{"formula": "CuAuS2F2", "sg": "P2/c", "case": "superlattice, 2/2 stacking", "xc": "HISS+SOC", "theoretical energy band gap [eV]": 0.00}
{"formula": "MgGeSb2", "sg": "I-42d", "xc": "GLLB-SC", "theoretical energy band gap [eV]": 0.90}
{"formula": "ZrTiO4 (zirconium titanate)", "sg": "Pmn21", "case": "superlattice, 2/2 stacking", "xc": "vdW-DF-cx", "theoretical energy band gap [eV]": 2.65, "lab value": "ZrTiO4 (alloy, Pbcn): band gap = 3.65 eV (diffuse reflectance at room temperature)"}
{"formula": "ε-Cu3Sn", "sg": "Pmmn", "xc": "r2SCAN", "theoretical energy band gap [eV]": 0.00, "lab value": "Cu3Sn (Cmcm): band gap = 0 eV (metallic, no gap)"}
{"formula": "NaAgCu2Zr2S6", "sg": "C2/m", "case": "superlattice, 2/2 stacking", "xc": "HSE06", "theoretical energy band gap [eV]": 1.44}
{"formula": "ZnSnTe2", "sg": "R-3m", "case": "2 + 2 superlattice", "xc": "HSE06", "theoretical energy band gap [eV]": 0.00}
{"formula": "WFeCo4", "sg": "F-43m", "xc": "PBEsol+DMFT", "theoretical energy band gap [eV]": 0.00}
{"formula": "CsKTlGaPb2", "sg": "Pm", "case": "superlattice, 2/2 stacking", "xc": "r2SCAN+D3(BJ)", "theoretical energy band gap [eV]": 0.00}
{"formula": "HfBiTe", "case": "sheet, two layers, turned 180°, Te over Bi", "xc": "r2SCAN+D3(BJ)", "theoretical energy band gap [eV]": 0.00}
{"formula": "ScAlN2", "sg": "Pmc21", "xc": "HSE06", "theoretical energy band gap [eV]": 2.92}
{"formula": "Na2SrCaSb2", "sg": "P-4m2", "case": "superlattice, 4/4 stacking", "xc": "PBEsol", "theoretical energy band gap [eV]": 1.54}
{"formula": "Ba2MgCu3Sb2P2", "sg": "Pmm2", "case": "superlattice, 1/1 stacking", "xc": "HSE06", "theoretical energy band gap [eV]": 0.00}
{"formula": "NiSi2", "sg": "Fm-3m", "xc": "rSCAN", "theoretical energy band gap [eV]": 0.00}
{"formula": "CaO2", "sg": "I4/mmm", "xc": "HSE06", "remark": "doubtful: two programs disagree under PBEsol", "theoretical energy band gap [eV]": 5.04}
{"formula": "Sc3InSe3S3", "sg": "R3", "case": "superlattice, 2/2 stacking", "xc": "r2SCAN", "theoretical energy band gap [eV]": 1.36}
{"formula": "InAl2GaAsPSb2", "sg": "P1", "case": "2 + 2 superlattice", "xc": "MN15", "remark": "doubtful: differences from other cells or methods may come from unequal k-meshes, smearings or other settings", "theoretical energy band gap [eV]": 2.64}